K₃TaNb₂O₉ in Pm, Sr incorporated on the K sublattice (site 3 of 3), substituted fraction x = 1/6 by hybrid DFT (HSE06) -> calculated widest band gap in the vicinity of the Fermi level 2.679 eV, calculated energy separation between the highest filled and lowest empty states 0.000 eV
B₄N₃P in Amm2, C incorporated on the P sublattice, substituted fraction x = 1/8 by MS-B86bl -> calculated widest band gap in the vicinity of the Fermi level 0.622 eV, calculated energy separation between the highest filled and lowest empty states 0.000 eV
SnGe2SiO8 in P2/m by SCAN0 -> calculated widest band gap in the vicinity of the Fermi level 4.973 eV, calculated energy separation between the highest filled and lowest empty states 4.973 eV
In₃Al₃As₄Sb₂ in Cm by M08-HX -> calculated widest band gap in the vicinity of the Fermi level 3.121 eV, calculated energy separation between the highest filled and lowest empty states 3.121 eV
gallium(II) selenide, Bi incorporated on the Se sublattice in a sheet, substituted fraction x = 1/18 by SCAN -> calculated widest band gap in the vicinity of the Fermi level 1.933 eV, calculated energy separation between the highest filled and lowest empty states 0.000 eV
TeAsI in C2/m by r²SCAN+D3(BJ) -> calculated widest band gap in the vicinity of the Fermi level 0.651 eV, calculated energy separation between the highest filled and lowest empty states 0.651 eV
AgInSe₂O₈ in C2/m, neutral vacant O site (site 1 of 3), 36-atom simulation cell by hybrid DFT (HSE06) -> calculated widest band gap in the vicinity of the Fermi level 3.154 eV, calculated energy separation between the highest filled and lowest empty states 3.154 eV
rhombohedral graphite (carbon), Li substitutional, substituted fraction x = 1/50 by hybrid DFT (HSE06) -> calculated widest band gap in the vicinity of the Fermi level 0.387 eV, calculated energy separation between the highest filled and lowest empty states 0.387 eV, total spin moment per cell 3 Bohr magnetons, largest single-site spin moment (m_max) 0.470 Bohr magnetons; vs experiment: undoped C (diamond, Fd-3m): band gap = 5.5 eV
tetragonal copper cadmium germanium selenide, Ca incorporated on the Cu sublattice, substituted fraction x = 1/8 by hybrid DFT (HSE06) (remark: doubtful) -> calculated widest band gap in the vicinity of the Fermi level 0.720 eV; vs experiment: undoped Cu2CdGeSe4 (tetragonal stannite, I-42m): band gap = 1.2 eV (single crystal, 300 K, optical absorption)
ScZn₂SbO₆ in R3, neutral vacant Sc site, 40-atom simulation cell by DFT (PBEsol) -> calculated widest band gap in the vicinity of the Fermi level 2.335 eV, calculated energy separation between the highest filled and lowest empty states 0.000 eV
HgCrF₆ in R-3 by GW (G0W0 from r²SCAN) (remark: doubtful) -> calculated widest band gap in the vicinity of the Fermi level 2.800 eV
NbSeI3 in C2/c, S substituting for Se, 1 in 8 by r²SCAN+D3(BJ) -> calculated widest band gap in the vicinity of the Fermi level 0.890 eV, calculated energy separation between the highest filled and lowest empty states 0.890 eV
CsBeCl₃ in C2/m, Se incorporated on the Cl sublattice (3-fold site), substituted fraction x = 1/18 by hybrid DFT (HSE06) -> calculated widest band gap in the vicinity of the Fermi level 3.703 eV, calculated energy separation between the highest filled and lowest empty states 2.214 eV, total spin moment per cell 1 Bohr magnetons, largest single-site spin moment (m_max) 0.543 Bohr magnetons
RbKSr₂I₆ in R3, neutral Ar at an interstitial site, 30-atom simulation cell by PBE0-1/3 -> calculated widest band gap in the vicinity of the Fermi level 6.388 eV, calculated energy separation between the highest filled and lowest empty states 6.388 eV
PtBr₂I₂ in P-1, neutral vacant I site (site 1 of 2), 30-atom simulation cell by DD-RSH-CAM (remark: doubtful) -> calculated widest band gap in the vicinity of the Fermi level 0.818 eV, calculated energy separation between the highest filled and lowest empty states 0.818 eV
CsCaI3 in Cmcm, Br substituting for I (5-fold site), 1 in 18 by DD-RSH-CAM -> calculated widest band gap in the vicinity of the Fermi level 5.697 eV, calculated energy separation between the highest filled and lowest empty states 5.697 eV
Na₃Ca₃AlSb₄ in P6₃mc by PBEsol+SOC -> calculated widest band gap in the vicinity of the Fermi level 0.359 eV, calculated energy separation between the highest filled and lowest empty states 0.359 eV
CdZn4S5 in Cm, neutral S vacancy (site 2 of 5), 30-atom cell by evGW0@r²SCAN -> calculated widest band gap in the vicinity of the Fermi level 3.211 eV, calculated energy separation between the highest filled and lowest empty states 3.211 eV; vs experiment: CdZn4S5 (alloy, F-43m): band gap = 3.25 eV (film, 190 nm, optical absorption)
monoclinic lanthanum niobate, Ni incorporated on the Nb sublattice, substituted fraction x = 1/4 by DD-RSH-CAM (remark: doubtful) -> calculated widest band gap in the vicinity of the Fermi level 3.017 eV; vs experiment: LaNbO4 (C2/c): optical gap = 4.35 eV (from a fit that allows for excitons, at an unstated temperature, by diffuse reflectance, on a powder)
ZnTiSiO₅ in Cc by DD-r²SCANH -> calculated widest band gap in the vicinity of the Fermi level 6.067 eV, calculated energy separation between the highest filled and lowest empty states 6.067 eV
KBaVF₆ in P3m1 by DFT (r2SCAN) -> calculated widest band gap in the vicinity of the Fermi level 3.847 eV, calculated energy separation between the highest filled and lowest empty states 1.116 eV
beta-V2O5 in P21/m, Ir substituting for V (4-fold site), 1 in 8 by HSE06+D3(BJ) -> calculated widest band gap in the vicinity of the Fermi level 1.451 eV, calculated energy separation between the highest filled and lowest empty states 1.451 eV, total spin moment per cell 2 Bohr magnetons, largest single-site spin moment (m_max) 0.831 Bohr magnetons; vs experiment: undoped V2O5 (orthorhombic layered (Pmmn)): optical gap = 2.3 eV (single crystal, 300 K, transmission EELS)
FrTlCl3 in R-3 by DFT (r2SCAN) -> calculated widest band gap in the vicinity of the Fermi level 1.538 eV, calculated energy separation between the highest filled and lowest empty states 1.319 eV
La₂HfO₅ in Cmcm by r²SCAN0 -> calculated widest band gap in the vicinity of the Fermi level 5.987 eV, calculated energy separation between the highest filled and lowest empty states 5.987 eV
HfTiSSe3, neutral Ti vacancy in a sheet, 36-atom cell by hybrid DFT (HSE06) -> calculated widest band gap in the vicinity of the Fermi level 1.156 eV, calculated energy separation between the highest filled and lowest empty states 1.156 eV
Ga₆AlP₇ in I-4m2, In incorporated on the Ga sublattice (site 1 of 3), dopant: In, 16.7% by SOGGA11-X -> calculated widest band gap in the vicinity of the Fermi level 3.971 eV, calculated energy separation between the highest filled and lowest empty states 3.971 eV
CsRb₃Cd₂Sn₂ in Pm by B1WC -> calculated widest band gap in the vicinity of the Fermi level 0.894 eV, calculated energy separation between the highest filled and lowest empty states 0.894 eV
MgO2 in Pa-3, Pd substituting for Mg, 1 in 16 by PBEsol+SOC (remark: doubtful) -> calculated widest band gap in the vicinity of the Fermi level 1.149 eV; vs experiment: MgO2 (Pa-3): optical gap = 4.41 eV (nanostructure, UV-Vis absorption)
InAl₃P₄ in Pm by DD-RSH-CAM -> calculated widest band gap in the vicinity of the Fermi level 2.394 eV, calculated energy separation between the highest filled and lowest empty states 2.394 eV
CuTaO3 in C2/m, V substituting for Ta (site 1 of 2), 12.5% V by M08-HX -> calculated widest band gap in the vicinity of the Fermi level 5.040 eV, calculated energy separation between the highest filled and lowest empty states 5.040 eV; vs experiment: undoped CuTaO3 (R-3c): band gap = 2.23 eV (powder, diffuse reflectance)
thortveitite-type scandium pyrogermanate, Li incorporated on the Ge sublattice, dopant: Li, 25% by DFT (r2SCAN) -> calculated widest band gap in the vicinity of the Fermi level 3.503 eV, calculated energy separation between the highest filled and lowest empty states 0.833 eV
In₂Al₂PAs₃ in Amm2, neutral Al self-interstitial, 32-atom simulation cell by r²SCAN+rVV10 -> calculated widest band gap in the vicinity of the Fermi level 0.370 eV, calculated energy separation between the highest filled and lowest empty states 0.000 eV